First-principles data

r2SCAN meta-GGA run on Sn2Si4C5Ge [No. 6], +1.2% uniaxial strain parallel to [100] finished: cell parameter a = 4.651 Å, unit-cell parameter b = 3.176 Å, c-axis lattice parameter = 10.82 Å, mass per unit volume = 5.015 g/cc, average nearest-neighbor distance ⟨d_NN⟩ = 1.989 Å, distance from tin to the closest atom in its first coordination shell = 2.120 Å
PET-OMat-S (machine-learned potential) run on Fe-Ir compound FeIr3 [No. 221] (remark: not the ground state) finished: mean atomic volume = 14 Å3/atom
r2SCAN meta-GGA run on Au-Ga compound AuGa3 [No. 38], +3% shear deformation between [010] and [100] finished: calculated band gap E_g = 0.0 eV
GGA-PBEsol run on Nb2O5 [I4/mmm] (remark: doubtful) finished: mean atomic volume = 19 Å3/atom; vs measured: Nb2O5 (C2/c): volume = 11.91 Å³/atom (diffraction)
GFN1-xTB (tight binding) run on hcp copper, +2% (0001) biaxial strain, out-of-plane dimension fixed finished: elastic strain energy = 5.575 meV per atom, mean biaxial stress (tension positive) = 2.883 GPa
DFT-LDA run on lead zirconium niobium oxide (Pb2ZrNbO6) [No. 160] (remark: doubtful: it includes the strain energy of another functional's geometry) finished: total energy with respect to the P4/mmm structure = -9.59 meV per atom
GGA-PBE run on Ag3NbSe4 [Ima2] finished: calculated band gap E_g = 0.0 eV
PET-OMat-S (machine-learned potential) run on wurtzite magnesium telluride, initially wurtzite finished: mean atomic volume = 35 Å3/atom; vs measured: volume = 33.00 Å³/atom (diffraction)
GGA-PBE run on indium monobismuthide [No. 225] finished: near-Fermi-level density of states (DOS, window half-width ≈ 0.2 eV) = 0.684 states/eV per atom, ⟨v_F⟩ = 10.57 10⁵ m/s
GGA-PBE run on Hf5CN4 [R-3m], -0.75% uniaxial strain along [1-100] finished: mean atomic volume = 12 Å3/atom
WC run on LiRhAl2 [Fm-3m] finished: mean atomic volume = 14 Å3/atom; vs measured: volume = 13.35 Å³/atom (diffraction)
PET-OMAD-S+D3(BJ) (machine-learned potential) run on indium aluminum arsenide (In4AlAs5) [No. 160] finished: modulus of rigidity (Hill average) = 26.50 GPa, Hill Young's modulus E_H = 69.54 GPa, c11 = 102.5 GPa, c12 = 43.33 GPa, c13 = 38.04 GPa, c33 = 111.5 GPa
r2SCAN meta-GGA run on ZnN2H4Te [No. 4] finished: calculated minimum direct band gap = 2.759 eV
GGA-PBEsol run on MgHfTiO5 [Amm2] finished: calculated minimum direct band gap = 3.193 eV
GLLB-SC run on tungsten molybdenum sulfide (WMoS4) [No. 187] finished: calculated band gap E_g = 1.3 eV; vs measured: WMoS4 (alloy, P63/mmc): band gap = 1.4 eV (photoluminescence at ambient conditions)
DFT-LDA run on zinc silicon diphosphide [No. 123] finished: near-Fermi-level density of states (DOS, window half-width ≈ 0.2 eV) = 0.396 states/eV per atom
rev-vdW-DF2 run on Ge2As2Te5 [No. 164], -3% (0001) biaxial strain, out-of-plane dimension fixed finished: average nearest-neighbor distance ⟨d_NN⟩ = 2.869 Å, distance from arsenic to the closest atom in its first coordination shell = 2.823 Å, longest As–neighbour distance in the first coordination sphere = 2.980 Å
PET-OMAD-S+D3(BJ) (machine-learned potential) run on Sn2SSe3 [No. 6], +0.8% uniaxial strain parallel to [001] finished: mean atomic volume = 23 Å3/atom
GGA-PBEsol run on cristobalite-type BPO4 [I-4], +2.25% biaxial strain in the (001) plane (remark: without LO-TO splitting) finished: highest-frequency Γ mode without LO–TO splitting = 1106 cm-1
GGA-PBEsol run on ZnCdO2 [P4/mmm] (remark: doubtful) finished: near-Fermi-level density of states (DOS, window half-width ≈ 0.2 eV) = 0.044 states/eV per atom
GGA-PBEsol run on potassium sodium selenide (KNaSe) [No. 129] finished: ε_s = 7
GGA-PBEsol run on zinc monosulfide [No. 180] finished: frequency of the lowest Γ-point optical mode (negative values denote imaginary frequencies) = 50.21 cm-1, mean electronic dielectric constant ε_∞ = 7.861; vs measured: ZnS (zincblende, F-43m): electronic permittivity = 5.14
MACE-MPA-0 (machine-learned potential) run on tantalum monoarsenide [No. 109], (001)-plane biaxial strain: +1% finished: elastic strain energy = 4.536 meV per atom, mean biaxial stress (tension positive) = 4.147 GPa
PBE+D3(BJ) run on TiSSe [No. 164] finished: c33 = 60.43 GPa, c44 = 21.72 GPa, Poisson's ratio from the Hill-averaged bulk and shear moduli = 0.201